Q: What does HSE06 give for Cd2HgZnTe4 in P3m1 (+6.75% shear strain between [0001] and [11-20])?
A: The computed minimum direct band gap is 0.933 eV, the E(ε) − E(0) is 6.614 meV per atom and the σ_shear is 0.926 GPa.

Task: estimate the HSE06 result for Cu2GaBTe2Se2 in No. 5.
Answer: mean atomic volume 22.1 Å3/atom

Task: estimate the HSE06 result for BaPtSO6 in No. 149.
Answer: computed E_gap 3.84 eV

Task: estimate the WC result for ZrTiGe2Si2 in No. 5 (remark: doubtful: it includes the strain energy of another functional's geometry).
Answer: formation enthalpy -0.56 eV per atom

Q: What does PBEsol give for Ba3SrTa2O9 in P-3m1 (remark: without LO-TO splitting)?
A: The highest phonon wavenumber at q = 0 (without LO–TO splitting) is 828 cm-1.

Q: What does PBEsol give for Rb2PtS2 in No. 71?
A: The computed minimum direct band gap is 1.839 eV.

Task: estimate the PBEsol on HSE06 bands + SOC result for ordered Sn0.125Ge0.25Si0.625 in No. 111 (+1% uniaxial strain along [001]).
Answer: hole mobility at 300 K averaged over x, y and z 1491 cm2/V·s, 300 K mobility of holes in the loading direction 1404 cm2/V·s and average μ_h normal to the stress axis at 300 K 1534 cm2/V·s

Task: estimate the rVV10 result for CdSnGe2O6 in No. 146 (remark: doubtful: it relaxed to a cell whose proportions differ from the given one's by over 8%).
Answer: formation enthalpy -1.52 eV per atom

Q: What does optB88-vdW give for ScInSe3 in No. 11?
A: The formation enthalpy is -1.16 eV per atom.

Task: estimate the r2SCAN result for MnZn12 in Im-3.
Answer: D(E) averaged from about 0.4 eV below to about 0.4 eV above E_F 0.355 states/eV per atom, spin polarization near E_F -9.87 % and largest atomic spin magnetic moment 3.611 Bohr magnetons

Q: What does PBEsol give for Sb6GaP3As4 in No. 160 (on the lattice of In6GaP3As4)?
A: The D(E) averaged from about 0.4 eV below to about 0.4 eV above E_F is 0.450 states/eV per atom.

Q: What does HSE06 give for CoMo3 in Immm (+1% uniaxial strain along [001], other dimensions held)?
A: The computed E_gap is 0.00 eV.

Task: estimate the r2SCAN+SOC result for Ti4Nb4SeS3 in No. 107.
Answer: D(E) averaged from about 0.4 eV below to about 0.4 eV above E_F 0.585 states/eV per atom

Q: What does LDA give for Hg3SSe2 in P3m1 (-0.8% uniaxial strain along [11-20])?
A: The E(ε) − E(0) is 0.184 meV per atom and the uniaxial stress (tension positive) is -0.299 GPa.

Task: estimate the vdW-DF result for CaMg2Te3 in No. 71.
Answer: orientationally averaged effective hole mass (harmonic average) 0.332 m₀

Task: estimate the r2SCAN result for Li2InGaSe4 in No. 82 (+3% uniaxial strain along [001], other dimensions held).
Answer: E(ε) − E(0) 3.678 meV per atom and uniaxial stress (tension positive) 1.569 GPa

Q: What does r2SCAN give for CuAu2AsSe4 in No. 121?
A: The mean atomic volume is 24.2 Å3/atom.

Task: estimate the LDA result for HfSnSe2Te2 in No. 164.
Answer: computed E_gap 0.00 eV

Task: estimate the PBEsol result for La3AlO in No. 221 (+3.38% shear strain between [110] and [001]).
Answer: D(E) averaged from about 0.2 eV below to about 0.2 eV above E_F 0.605 states/eV per atom, direction-averaged ω_p 4.172 eV, directionally averaged resistivity–mean free path product 15.71 10⁻¹⁶ Ω m², E(ε) − E(0) 3.344 meV per atom and σ_shear 1.250 GPa

Task: estimate the r2SCAN result for LiZrRuBi in No. 216.
Answer: orientationally averaged effective hole mass (harmonic average) 0.621 m₀

Q: What does r2SCAN give for HfCu3S4 in No. 121?
A: The computed E_gap is 0.00 eV.

Q: What does HISS give for LaSe2 in No. 12?
A: The computed E_gap is 2.35 eV.
Measurements on LaSe2 (P21/c) find a band gap of 1.06 eV (film, optical transmission).

Q: What does HSE06 give for Al3PAsSb in No. 8 (+6.75% shear strain between [010] and [001])?
A: The mean nearest-neighbor separation is 2.437 angstrom, the d_min(Al–first shell) is 2.365 angstrom and the largest Al–ligand distance in the first coordination shell is 2.639 angstrom.

Task: estimate the PET-OMAD-S (machine-learned potential) result for Na2ZnHfSeS3 in No. 8.
Answer: formation enthalpy -1.09 eV per atom

Q: What does HSE06 give for La10CuAu in No. 139?
A: The D(E) averaged from about 0.4 eV below to about 0.4 eV above E_F is 1.231 states/eV per atom.

Task: estimate the PBEsol result for Ga2AlN3 in No. 119 (-1.5% biaxial strain in the (110) plane).
Answer: frequency of the lowest Γ-point optical mode (negative values denote imaginary frequencies) 173.1 cm-1, average high-frequency dielectric constant 5.381 and direction-averaged n(0) 2.320

Q: What does HLE17 give for Mg2Cd3S2Te3 in Imm2?
A: The conduction-band effective mass is 0.21 m₀.

Q: What does r2SCAN+rVV10 give for ScCoFeGe2 in No. 119 (-2.25% biaxial strain in the (001) plane)?
A: The mean atomic volume is 14.2 Å3/atom.

Q: What does BEEF-vdW give for Ir4Mg4AlB in No. 12?
A: The mean atomic volume is 16.1 Å3/atom.

Q: What does HSE06 give for CaLa2Pd3 in No. 123?
A: The mean atomic volume is 24.2 Å3/atom.

Task: estimate the HSE06 result for TaAl in P-6m2.
Answer: computed E_gap 0.00 eV
In experiments on TaAl (phase not stated), the band gap is 0 eV (metallic, no gap).

Task: estimate the r2SCAN result for CGe2Si5 in No. 121 (+1.5% shear strain between [110] and [001]).
Answer: E(ε) − E(0) 1.222 meV per atom and σ_shear 1.478 GPa